- hexagonal BaHfN2 (barium hafnium nitride) (P63/mmc, no. 194): hybrid DFT (HSE06) calculated direct band gap 1.30 eV, calculated E_gap with SO coupling 0.57 eV [measured: BaHfN2 (P4/nmm): smallest direct gap = 2.18 eV (298 K, diffuse reflectance), band gap = 2.17 eV (polycrystal, optical absorption edge)]
- trigonal K2BaO2 (potassium barium oxide) (P-3m1, no. 164): hybrid DFT (HSE06) calculated direct band gap 4.17 eV
- orthorhombic Y2Ti3O7S2 (Amm2, no. 38): hybrid DFT (HSE06) calculated direct band gap 1.79 eV, calculated E_gap with SO coupling 1.78 eV, density 4.21 g/cm^3, energy relative to competing phases 64 meV atom⁻¹
- Pb2HfO6 (Pbcn): hybrid DFT (HSE06) calculated direct band gap 2.04 eV, calculated E_gap with SO coupling 2.06 eV
- monoclinic K2Sn2S5 (potassium tin sulfide) (C2/c, no. 15): hybrid DFT (HSE06) calculated direct band gap 2.59 eV, calculated E_gap with SO coupling 2.35 eV [measured: band gap = 2.36 eV (monoclinic)]
- trigonal BaSe3S4 (P3, no. 143): hybrid DFT (HSE06) calculated direct band gap 2.19 eV
- rhombohedral WSi2P4 (R3m, no. 160): hybrid DFT (HSE06) calculated direct band gap 0.76 eV, calculated E_gap with SO coupling 0.40 eV
- rhombohedral PbY2Te4 (lead yttrium telluride) (R-3m, no. 166): r2SCAN+rVV10 calculated direct band gap 1.64 eV
- K2NiF4-type Ca2GeO4 (I4/mmm): hybrid DFT (HSE06) calculated direct band gap 5.70 eV
- rhombohedral Bi5Ir3Mo12O48 (bismuth iridium molybdenum oxide) (R3, no. 146): hybrid DFT (HSE06) calculated direct band gap 2.94 eV
- In2SbAs (P212121): hybrid DFT (HSE06) calculated direct band gap 0.48 eV, calculated E_gap with SO coupling 0.31 eV [measured: InAs0.50Sb0.50 (alloy, zinc blende, F-43m): band gap = 0.11 eV (film, 5 K, magneto-infrared transmission)]
- rutile GeO2 (P42/mnm, no. 136): hybrid DFT (HSE06) calculated direct band gap 3.74 eV [measured: band gap = 4.68 eV (rutile)]
- ilmenite-type LiAsO3 (R-3, no. 148): hybrid DFT (HSE06) calculated direct band gap 6.07 eV
- Tl2Cd3ZnO4(BO3)2 (Pbam): hybrid DFT (HSE06) calculated direct band gap 2.08 eV, calculated E_gap with SO coupling 2.04 eV
- tetragonal LaOF: hybrid DFT (HSE06) calculated direct band gap 6.45 eV
- tetragonal AgInHfS4 (silver indium hafnium sulfide) (P4122, no. 91): r2SCAN+rVV10 calculated direct band gap 1.27 eV
- rhombohedral Na9Li3BiNb3O16 (R3m, no. 160): hybrid DFT (HSE06) calculated direct band gap 3.88 eV
- monoclinic LiNb3O8 (lithium niobium oxide) (P21/c, no. 14): hybrid DFT (HSE06) calculated direct band gap 4.69 eV [measured: band gap = 3.76 eV (powder, diffuse reflectance)]
- orthorhombic Ba4P2S (Pnma, no. 62): hybrid DFT (HSE06) calculated direct band gap 1.63 eV
- triclinic CaBeSi2S6 (P1, no. 1): hybrid DFT (HSE06) calculated direct band gap 3.92 eV
- triclinic Ba2As2O7 (P-1, no. 2): hybrid DFT (HSE06) calculated direct band gap 5.62 eV, density 4.75 g/cm^3, energy relative to competing phases -20 meV atom⁻¹
- orthorhombic CaSiP2 (Fdd2, no. 43): r2SCANh calculated direct band gap 2.15 eV, density 2.48 g/cm^3, energy relative to competing phases 17 meV atom⁻¹
- triclinic Sr5EuYAl(BO3)6 (P1, no. 1): hybrid DFT (HSE06) calculated direct band gap 3.24 eV
- FeGaAlSe4 (P3m1): hybrid DFT (HSE06) calculated direct band gap 1.67 eV, calculated E_gap with SO coupling 1.43 eV